According to PET-OMat-S (machine-learned potential), Be₂Cd₃Se₂Te₃ (R3m) (remark: without LO-TO splitting) has a highest zone-center phonon of 475 cm⁻¹.
According to PET-OMat-S (machine-learned potential), ThFe₂Si₂ (I4/mmm) (ε = -3.6% along [100], all other strain components zero) (remark: without LO-TO splitting) has a highest zone-center phonon of 441 cm⁻¹.
At the MACE-MPA-0+D3(BJ) (machine-learned potential) level, ScAgHfSe₄ (Imma) (remark: without LO-TO splitting) shows a highest zone-center phonon of 255 cm⁻¹.
According to rVV10, C4H5N3O2 (P1) (remark: without LO-TO splitting) has a highest zone-center phonon of 3154 cm⁻¹.
According to DFT (PBEsol), CaCd₂P₂ (P3̄m1) (biaxial ε∥ = -2%, (0001) plane) (remark: without LO-TO splitting) has a highest zone-center phonon of 269 cm⁻¹.
According to PET-MAD-S 1.6 (machine-learned potential), Cu₄HgSn (C2/m) (remark: without LO-TO splitting) has a highest zone-center phonon of 197 cm⁻¹.
At the GFN1-xTB (tight binding) level, TiPt₂S₂Se₄ (P3m1) (remark: doubtful: it relaxed to a cell whose proportions differ from the given one's by over 8%; without LO-TO splitting) shows a highest zone-center phonon of 272 cm⁻¹.
At the SevenNet-l3i5 (machine-learned potential) level, TiCo₃Al₅ (Imm2) (remark: doubtful: it relaxed to a cell whose proportions differ from the given one's by over 8%; without LO-TO splitting) shows a highest zone-center phonon of 334 cm⁻¹.
According to PET-MAD-S 1.6 (machine-learned potential), Y4Rh3Pt (P4/mmm) (remark: without LO-TO splitting) has a highest zone-center phonon of 206 cm⁻¹.
According to MACE-MPA-0 (machine-learned potential), LaZn₂GeP (Cmcm) (remark: without LO-TO splitting) has a highest zone-center phonon of 315 cm⁻¹.
According to DFT (PBEsol), Sr₆TaO₈ (Fm3̄m) (remark: without LO-TO splitting) has a highest zone-center phonon of 512 cm⁻¹.
According to DFT (PBEsol), Mn₄AuC₂As (P6̄m2) (remark: without LO-TO splitting) has a highest zone-center phonon of 635 cm⁻¹.
According to DFT (PBEsol), ordered Zr₀.₅Ti₀.₅O₂ (I4₁md) (remark: without LO-TO splitting) has a highest zone-center phonon of 787 cm⁻¹. Experimentally, Zr0.5Ti0.5O2 (alloy, Pbcn) has a highest zone-centre phonon of 799 cm⁻¹ (Raman spectroscopy).
According to PET-OMAD-S (machine-learned potential), Al₇N₃P₃As (Imm2) (remark: without LO-TO splitting) has a highest zone-center phonon of 612 cm⁻¹.
At the Stillinger-Weber (force field) level, Zn₅CdS₂Se₄ (P1) (remark: without LO-TO splitting) shows a highest zone-center phonon of 436 cm⁻¹.
At the SevenNet-0 (machine-learned potential) level, CsPH (P1) (remark: doubtful: it relaxed to a cell whose proportions differ from the given one's by over 8%; without LO-TO splitting) shows a highest zone-center phonon of 2357 cm⁻¹.
According to PET-MAD-S 1.6 (machine-learned potential), Ir6ZnAl5 (Cmmm) (remark: without LO-TO splitting) has a highest zone-center phonon of 432 cm⁻¹.
At the PET-MAD-S 1.6+D3(BJ) (machine-learned potential) level, C₁₄H₄I₆N₄ (P1̄) (remark: without LO-TO splitting) shows a highest zone-center phonon of 3184 cm⁻¹.
At the PET-OMat-S (machine-learned potential) level, ZrTiFe₂Ir₂In₂ (P4̄m2) (remark: without LO-TO splitting) shows a highest zone-center phonon of 257 cm⁻¹.
At the SevenNet-0 (machine-learned potential) level, Hf₇Mo (P4/mmm) (remark: without LO-TO splitting) shows a highest zone-center phonon of 144 cm⁻¹.
At the SevenNet-0 (machine-learned potential) level, TlHF₂ (P6₃/mmc) (remark: without LO-TO splitting) shows a highest zone-center phonon of 1922 cm⁻¹.
At the N12 level, KInI₃ (R3̄) (remark: without LO-TO splitting) shows a highest zone-center phonon of 111 cm⁻¹.
According to DFT (PBEsol), MgSn₃N (Pm3̄m) (remark: without LO-TO splitting) has a highest zone-center phonon of 148 cm⁻¹.
At the r2SCAN meta-GGA level, SbB₄N₅ (I4̄) (remark: without LO-TO splitting) shows a highest zone-center phonon of 979 cm⁻¹.